GGA-PBEsol run on As₂MgO₆ in C2/c finished: volume = 12.9 Å³/atom
r2SCAN+rVV10 run on AlTaO₄ (aluminum orthotantalate) in I4₁md finished: volume = 10.2 Å³/atom; vs experimental value: AlTaO4 (C2/m): volume = 11.73 Å³/atom (diffraction)
r²SCAN run on Se₂SnSr in Pmn2₁ finished: volume = 29.7 Å³/atom
r²SCAN run on AlMgSi in Pnma finished: volume = 17.5 Å³/atom
r2SCAN+rVV10 run on PbGeO₃ (lead metagermanate) in R3̄ finished: volume = 15.0 Å³/atom; vs experimental value: PbGeO3 (P2/c): volume = 15.95 Å³/atom (diffraction)
r2SCAN+rVV10 run on Au₂I₄Mg in I4₁/a finished: volume = 36.5 Å³/atom
r²SCAN run on L12 Co₃Ti in Pm3̄m finished: volume = 11.5 Å³/atom; vs experimental value: volume = 11.80 Å³/atom (diffraction)
r²SCAN run on Cs₂CuHS₂ in P2₁/m finished: volume = 32.8 Å³/atom